Benchmark for C4H3NO4S4 (P21/c)

Volume
- measured: 13.06 Å³/atom (180 K, diffraction)
- calculated, r²SCAN+rVV10: 12.51 Å³/atom